{"formula": "B6As", "sg": "Cmcm", "xc": "r2SCAN+rVV10", "K_0 [GPa]": 193, "experiment": "B6As (R-3m): bulk modulus 150 GPa (powder, 300 K, synchrotron X-ray diffraction in a diamond anvil cell)"}
{"formula": "Al2TeO6", "sg": "P42/mnm", "xc": "HSE06", "calculated E_g (direct) [eV]": 4.41, "ρ_calc [g/cm³]": 5.35, "decomposition energy (negative if stable) [meV atom⁻¹]": -124}
{"formula": "ZrSi3", "sg": "Pmma", "xc": "r2SCAN", "ρ_calc [g/cm³]": 4.08, "decomposition energy (negative if stable) [meV atom⁻¹]": 301, "cohesive energy [eV/atom]": 5.12, "electronic DOS g(E_F) [per eV per atom]": 0.28}
{"formula": "CuBaO2", "sg": "Cmcm", "xc": "LDA+U, by the generalised Bloch theorem", "GBT spin-spiral energy gain ΔE vs. the lowest collinear state [meV per magnetic atom]": 1.8, "spin-spiral period from the generalized Bloch theorem [Å]": 8}
{"formula": "RaTe", "sg": "Cmcm", "xc": "r2SCAN", "ρ_calc [g/cm³]": 6.62, "decomposition energy (negative if stable) [meV atom⁻¹]": 105, "cohesive energy [eV/atom]": 3.77}
{"formula": "NiReO4", "sg": "I41md", "xc": "r2SCAN+U", "ρ_calc [g/cm³]": 8.06, "electronic DOS g(E_F) [per eV per atom]": 0.328}
{"formula": "CrB-type VB", "xc": "r2SCAN", "V/N [A^3/atom]": 9.0, "experiment": "volume 9.43 Å³/atom (diffraction)"}
{"formula": "Au2YNaAs2", "sg": "Pnnm", "xc": "r2SCAN+rVV10", "K_0 [GPa]": 75}
{"formula": "Zr2GeO2", "sg": "Cmcm", "xc": "r2SCAN", "V/N [A^3/atom]": 14.4}
{"formula": "PdFe3", "sg": "Pm-3n", "xc": "r2SCAN", "V/N [A^3/atom]": 13.1, "experiment": "PdFe3 (Pm-3m): volume 13.91 Å³/atom (diffraction)"}
{"formula": "CrFeBa2O5", "sg": "P6_3/mmc", "xc": "r2SCAN+U", "V/N [A^3/atom]": 15.4}
{"formula": "Sc3ZrN", "sg": "C2/m", "xc": "r2SCAN", "remark": "the magnetic order is undecided", "maximum magnetic moment on an individual atom [Bohr magnetons]": 0.48, "magnetic polarization J [T]": 0.09, "abs(P(E_F)) [%]": 21, "energy change from FM to the most stable non-FM ordering [meV per magnetic atom]": 0.0}
{"formula": "SrCoPd", "sg": "P-3m1", "xc": "r2SCAN", "V/N [A^3/atom]": 25.2}
{"formula": "Ga2MgSiAs4", "sg": "I-42m", "xc": "DD-RSH-CAM with spin-orbit coupling", "calculated DD-RSH-CAM direct–fundamental gap difference E_g,dir − E_g [eV]": 0.00}
{"formula": "Ba2Sc2Te5", "sg": "Immm", "xc": "r2SCAN", "ρ_calc [g/cm³]": 5.46, "decomposition energy (negative if stable) [meV atom⁻¹]": 36, "cohesive energy [eV/atom]": 4.33}
{"formula": "Au2Ta", "sg": "P4/nmm", "xc": "r2SCAN", "V/N [A^3/atom]": 17.6}
{"formula": "AgS", "sg": "Cmce", "xc": "r2SCAN+rVV10", "net magnetization [μ_B/atom]": 0.00}
{"formula": "ZrRhTe4", "sg": "P2/m", "xc": "r2SCAN+rVV10", "ΔH_f [eV/atom]": -0.72}
{"formula": "Bi2Co2O5", "sg": "Pnc2", "xc": "r2SCAN+U+rVV10", "net magnetization [μ_B/atom]": 0.00}
{"formula": "rock-salt TmSb", "xc": "r2SCAN", "remark": "4f moments left out", "net magnetization [μ_B/atom]": 0.00}
{"formula": "AlIn3Fe2CoO10", "sg": "P2/m", "xc": "r2SCAN+U", "K_0 [GPa]": 186}
{"formula": "LaIn2", "sg": "Imma", "xc": "r2SCAN", "K_0 [GPa]": 58}
{"formula": "Be3AlV2O8", "sg": "P21/m", "xc": "r2SCAN+U", "ρ_calc [g/cm³]": 3.95}
{"formula": "RuNiBa2Te6", "sg": "P2_1/c", "xc": "r2SCAN", "ρ_calc [g/cm³]": 6.31, "decomposition energy (negative if stable) [meV atom⁻¹]": 83, "cohesive energy [eV/atom]": 3.82}